Simulation summary

At the PBEsol level, GaFeO₃ (R3̄) (remark: doubtful) shows a calculated band gap of 0.67 eV. When GaFeO3 (orthorhombic Pna21) is measured, the band gap is 2.2 eV (powder, 300 K, UV-vis diffuse reflectance).

At the PBE level, HfGeSi₂S₈ (P3m1) shows a calculated band gap of 0.00 eV.

According to PBE, TiCoSi (Pnma) (lattice fixed to that of ScCoSi) has a density of states within about 0.4 eV of the Fermi level of 0.879 states/eV per atom.

According to LDA, ordered In₀.₂₅Ga₀.₇₅N (Cm) (biaxially strained by +3% in the (100) plane) has an energy relative to the unstrained cell of 23.45 meV/atom and a mean in-plane stress, positive in tension of 10.30 GPa.

At the PBEsol level, SrCd2As2 (P-3m1) shows a calculated smallest direct gap of 0.181 eV.

At the LAK level, Sr₂ScNbO₆ (I4/m) (-1.5% [100] uniaxial strain) shows an energy relative to the unstrained cell of 2.179 meV/atom and a uniaxial stress, positive in tension of -3.253 GPa.

According to LDA, a two-dimensional crystal of CdO has a calculated band gap of 0.00 eV.

At the PBE level, La₂MoSbSe₂ (P4̄m2) (pressure: 1 GPa) shows a change in volume of -1.492 %.

According to PBEsol, ordered Ga₀.₅Al₀.₅P (P4̄m2) has a shear modulus (Hill average) of 49.17 GPa, a Young's modulus (Hill average) of 123.8 GPa, an elastic constant C11 of 160.7 GPa, an elastic constant C12 of 33.39 GPa and an elastic constant C13 of 63.11 GPa.

At the PBE level, LuAu2In (Fm-3m) (+3% biaxial strain in the (001) plane) shows a density of states within about 0.2 eV of the Fermi level of 0.403 states/eV per atom, a mean Fermi velocity of 8.583 10⁵ m/s, an energy relative to the unstrained cell of 6.368 meV/atom and a mean in-plane stress, positive in tension of 1.921 GPa.

At the AM05 level, collapsed tetragonal LaFe2As2 (I4/mmm) (remark: without LO-TO splitting) shows a highest zone-center phonon of 326 cm⁻¹.

According to PBE+D3(BJ), Ga2AlB3N6 (Amm2) (at 6 GPa) has a volume of 10.2 Å³ per atom.

According to PBEsol, ordered Ge₀.₅Si₂.₅N₄ (Pm) (biaxially strained by +3% in the (001) plane) has a lattice constant a of 7.908 Å, a lattice constant b of 3.027 Å, a lattice constant c of 7.629 Å, a density of 3.452 g/cm³, a mean distance to the nearest neighbour of 1.754 Å and a shortest distance from N to its first shell of neighbours of 1.722 Å.

At the PBE+D3(BJ) level, HfSnS2Se2 (Pm) (+1.6% biaxial strain in the (100) plane) shows a volume of 24.0 Å³ per atom.

According to LDA, Pb₃GeO₄ (Cm) has a formation energy of -1.20 eV per atom.

According to PBEsol, CsK₂ (P6₃/mmc) (biaxially strained by -1% in the (0001) plane) has a volume of 69.6 Å³ per atom.

According to MACE-MPA-0 (machine-learned potential), KOsCa₂O₆ (Fm3̄m) has a volume of 15.3 Å³ per atom.

According to PBE, MgNi₆Ge₆ (P6/mmm) has a largest spin moment on one atom of 0.000 μB.

At the MACE-MPA-0 (machine-learned potential) level, Cd3HgSe2Te2 (Pmm2) shows a lowest optical phonon at the zone centre (negative if imaginary) of 25.09 cm⁻¹.

According to PBE, BiNbO4 (I-4m2) has a hole mass (harmonic mean over directions) of 0.804 m_e.

According to HSE06, Si2GeSn (P3m1) has a calculated band gap of 0.24 eV.

According to LAK, a two-dimensional crystal of MoSe₂ has an ionization energy of 5.56 eV.

According to PBE+D3(BJ), InNbS₂Se₂ (Pm) (-0.75% [001] uniaxial strain) has a volume of 22.8 Å³ per atom.

At the PBEsol level, ordered Cd₀.₅Zn₀.₅Te (P3m1) (biaxially strained by -1.5% in the (0001) plane) shows a lowest optical phonon at the zone centre (negative if imaginary) of 31.64 cm⁻¹.

According to LDA, GeSi2O6 (C222) (+2% uniaxial strain along [001]) has a volume of 14.4 Å³ per atom.

According to vdW-DF-cx, gamma-MgH₂ (Pbcn) (biaxially strained by -2% in the (001) plane) has a hole mass (harmonic mean over directions) of 1.465 m_e, an energy relative to the unstrained cell of 2.563 meV/atom and a mean in-plane stress, positive in tension of -2.090 GPa.

At the vdW-DF-cx level, BN (P6̄m2) shows a volume of 8.6 Å³ per atom. In the lab, BN (F-43m) shows a volume of 5.91 Å³/atom (diffraction).

According to PBEsol, Na3Li2F5 (R-3m) (+4.5% uniaxial strain along [0001]) has a volume of 10.9 Å³ per atom.

At the r2SCAN level, MnPtGe (P6₃/mmc) (ferromagnetically ordered) shows a calculated band gap of 0.00 eV.

According to r2SCAN, Ba2SrTi3O9 (Cmmm) (+1.2% uniaxial strain along [100]) has a volume of 12.6 Å³ per atom.

According to HSE06, ordered In₀.₅Ga₀.₅N (P3m1) (lattice fixed to that of InAlN₂) has a calculated smallest direct gap of 1.461 eV. When In0.5Ga0.5N (alloy, wurtzite, P63mc) is measured, the band gap is 1.75 eV (film, 295 K, optical absorption).

According to optB86b-vdW, YGaN₂ (R3̄m) has a hole mass (harmonic mean over directions) of 0.697 m_e.